* Mg2Cd3Te5 [C2, #5], (100)-oriented surface, 20.4 Å thick: HSE03 calculated E_gap 1.52 eV [experiment: Cd0.6Mg0.4Te (alloy, F-43m): band gap = 2.35 eV (film, 5 K)]
* rocksalt magnesium selenide [Fm-3m, #225], Ni replacing Mg, 1 in every 27 substituted: mTASK total spin magnetic moment of the cell 1.988 μB, largest on-site spin moment 1.559 μB
* CrCo5, thin (100)-oriented layer, approx. thickness: 7 Å, orientation: {110} (parent cubic basis), substitution: Mn for outermost Co: DFT (PBEsol) (remark: doubtful) net magnetic moment μ 1.44 μB/atom
* La3Pd2Ag [R-3c], (11-20) surface, 7.7 Å film: DFT (PBEsol) (remark: doubtful: the cells may differ in a second way, such as a distortion that only some of them made, so their differences needn't come from the stated change) workfunction 2.90 eV